First-principles data

Within rMS-RPBEl, rhombohedral BiZr$_2$NaTe$_2$ in R$\bar{3}$m is found to have an electronic density of states near the Fermi level (within about 0.2 eV) of 0.382 states/eV per atom.

Nb3In in Pm-3n was studied in DFT (LDA), where its electronic density of states near the Fermi level (within about 0.2 eV) equals 1.542 states/eV per atom.

Within MS-B86bl, InS in Fm-3m is found to have an electronic density of states near the Fermi level (within about 0.2 eV) of 0.471 states/eV per atom and a Fermi velocity averaged over the Fermi surface of 8.001 10⁵ m/s.

Within DFT-r2SCAN, tetragonal Cu$_2$TaTiGe$_4$ in P4mm is found to have an electronic density of states near the Fermi level (within about 0.2 eV) of 0.185 states/eV per atom.

Hg3Sb2I2 in P-1 was studied in rVV10 (remark: doubtful: it relaxed to a cell whose proportions differ from the given one's by over 8%), where its electronic density of states near the Fermi level (within about 0.2 eV) equals 0.085 states/eV per atom, its Voigt–Reuss–Hill shear modulus equals 7.23 GPa, its aggregate Young's modulus Y (VRH) equals 19.38 GPa and its Voigt-Reuss-Hill Poisson ratio ν$_{VRH}$ equals 0.339.

Within vdW-DF, tetragonal ordered Sn$_{0.5}$Si$_{0.5}$P in I$\bar{4}$2d is found to have an electronic density of states near the Fermi level (within about 0.2 eV) of 0.070 states/eV per atom, a C$_{11}$ of 103.2 GPa, a C$_{12}$ of 50.44 GPa, a C$_{13}$ of 36.57 GPa, a C$_{33}$ of 40.06 GPa and a C$_{44}$ of 23.80 GPa.

Within DFT-PBEsol, face-centered cubic Pt is found to have an electronic density of states near the Fermi level (within about 0.2 eV) of 1.794 states/eV per atom, a Fermi velocity averaged over the Fermi surface of 4.367 10⁵ m/s, a Voigt–Reuss–Hill shear modulus of 66.20 GPa, an aggregate Young's modulus Y (VRH) of 184.6 GPa, a C$_{11}$ of 359.0 GPa and a C$_{12}$ of 256.1 GPa. As measured, it has a shear modulus of 61 GPa (fcc), a Young's modulus of 166 GPa (fcc), a C11 of 346.7 GPa (fcc, 298 K) and a C12 of 250.7 GPa (fcc, 298 K).

tetragonal Pt$_2$Ru$_4$NbTa in I4/mmm was studied in optB86b-vdW, where its electronic density of states near the Fermi level (within about 0.2 eV) equals 0.823 states/eV per atom.

Ir5Pt in P4/mmm was studied in TASK, where its electronic density of states near the Fermi level (within about 0.2 eV) equals 0.953 states/eV per atom.

Within DFT (LDA), trigonal Sn$_2$Ni$_2$ScLa in P$\bar{3}$m1 (at 2 GPa) is found to have an electronic density of states near the Fermi level (within about 0.2 eV) of 0.504 states/eV per atom.

NbWMoC3 in Amm2 was studied in HISS, where its electronic density of states near the Fermi level (within about 0.2 eV) equals 0.377 states/eV per atom.

Within r²SCAN+SOC, tetragonal Hg$_2$GeSiAs$_4$ in I$\bar{4}$2m (on the lattice of Cd2GeSiAs4) is found to have an electronic density of states near the Fermi level (within about 0.2 eV) of 0.141 states/eV per atom.

Within rev-vdW-DF2, trigonal Zr$_3$C$_2$N in P$\bar{3}$m1 is found to have an electronic density of states near the Fermi level (within about 0.2 eV) of 0.180 states/eV per atom.

Within mBEEF, tetragonal BiY$_2$O$_2$ in I4/mmm (+4.5% uniaxial strain along [100], other dimensions held) is found to have an electronic density of states near the Fermi level (within about 0.2 eV) of 0.123 states/eV per atom and a uniaxial stress (tension positive) of 5.457 GPa.

Within HSEsol, monoclinic SnAuPd$_4$ in C2/m (+1.5% uniaxial strain along [001]) is found to have an electronic density of states near the Fermi level (within about 0.2 eV) of 0.290 states/eV per atom, a total energy per atom referenced to zero strain of 0.929 meV/atom and a uniaxial stress (tension positive) of 1.244 GPa.

cubic GaCo$_4$Y in F$\bar{4}$3m (-3% uniaxial strain along [001], other dimensions held) was studied in SCAN, where its electronic density of states near the Fermi level (within about 0.2 eV) equals 0.936 states/eV per atom, its electron spin polarization in an energy window around E$_F$ equals -46.64 % and its highest spin magnetic moment among all atomic sites equals 1.647 μ_B. Experiment gives unstrained GaCo4Y (alloy, P6/mmm) an ordered moment of 0.7 μB (for Co, 2 K, powder neutron diffraction).

tetragonal Pt$_2$HfMgSr in I$\bar{4}$m2 was studied in DFT-PBEsol, where its electronic density of states near the Fermi level (within about 0.2 eV) equals 0.633 states/eV per atom, its Voigt–Reuss–Hill shear modulus equals 28.17 GPa, its aggregate Young's modulus Y (VRH) equals 76.78 GPa, its C$_{11}$ equals 117.4 GPa, its C$_{12}$ equals 74.55 GPa and its C$_{13}$ equals 78.49 GPa.

Within MGGAC, monoclinic CuMo$_3$ in P2/m is found to have an electronic density of states near the Fermi level (within about 0.2 eV) of 0.714 states/eV per atom and a Fermi velocity averaged over the Fermi surface of 4.295 10⁵ m/s.

Ru3RhAl4 in Cmmm was studied in SCAN, where its electronic density of states near the Fermi level (within about 0.2 eV) equals 0.622 states/eV per atom.

Within r²SCAN-L, tetragonal IrY$_2$Si$_2$ in P4/mbm is found to have an electronic density of states near the Fermi level (within about 0.2 eV) of 0.496 states/eV per atom.

rhombohedral RhMo in R$\bar{3}$m was studied in DFT (LDA), where its electronic density of states near the Fermi level (within about 0.2 eV) equals 0.887 states/eV per atom, its Fermi velocity averaged over the Fermi surface equals 6.172 10⁵ m/s and its total energy with respect to the Pmma structure equals 180.0 meV/atom.

Within DFT-PBEsol, cubic InPd$_3$ in Pm$\bar{3}$m (-1.5% biaxial strain in the (111) plane) is found to have an electronic density of states near the Fermi level (within about 0.2 eV) of 0.806 states/eV per atom, a Fermi velocity averaged over the Fermi surface of 3.590 10⁵ m/s, a total energy per atom referenced to zero strain of 6.810 meV/atom and an average in-plane normal stress (+ tensile, − compressive) of -4.836 GPa.

orthorhombic WVCN in Amm2 was studied in DFT-r2SCAN, where its electronic density of states near the Fermi level (within about 0.2 eV) equals 0.128 states/eV per atom.

Within mBEEF, trigonal MoW$_2$GeC$_4$ in P3m1 is found to have an electronic density of states near the Fermi level (within about 0.2 eV) of 0.499 states/eV per atom.

tetragonal InCu$_2$Sr$_2$Si in P4mm (on the lattice of Sr2Ir2InSi) was studied in HSEsol+SOC, where its electronic density of states near the Fermi level (within about 0.2 eV) equals 0.394 states/eV per atom.

hexagonal V$_3$WC$_4$ in P$\bar{6}$m2 (on the lattice of WMo3C4) was studied in AM05, where its electronic density of states near the Fermi level (within about 0.2 eV) equals 1.014 states/eV per atom.

Within DFT-HSE06, monoclinic Ag$_2$Pd$_5$Ni in P2/m is found to have an electronic density of states near the Fermi level (within about 0.2 eV) of 0.324 states/eV per atom, an electron spin polarization in an energy window around E$_F$ of -28.51 % and a highest spin magnetic moment among all atomic sites of 1.575 μ_B.

Ta4GeSi in I422 was studied in DFT-r2SCAN, where its electronic density of states near the Fermi level (within about 0.2 eV) equals 0.522 states/eV per atom, its orientationally averaged unscreened plasma frequency equals 3.562 eV, its basal-plane Drude plasma energy ħω_p equals 3.308 eV, its c-axis Drude plasma frequency equals 4.023 eV, its direction-averaged ρλ equals 16.72 10⁻¹⁶ Ω m² and its basal-plane ρλ equals 18.59 10⁻¹⁶ Ω m².

Sc3AlO in P63/mmc was studied in HSE12, where its electronic density of states near the Fermi level (within about 0.2 eV) equals 0.583 states/eV per atom.

rhombohedral W$_2$VN$_3$ in R32 was studied in MS-PBEl, where its electronic density of states near the Fermi level (within about 0.2 eV) equals 0.514 states/eV per atom.

cubic ZnAu$_4$La in F$\bar{4}$3m was studied in BLYP, where its electronic density of states near the Fermi level (within about 0.2 eV) equals 0.577 states/eV per atom.

Within DFT-HSE06, tetragonal ordered PtIn$_{0.2}$Al$_{0.8}$ in P4/mmm is found to have an electronic density of states near the Fermi level (within about 0.2 eV) of 0.218 states/eV per atom.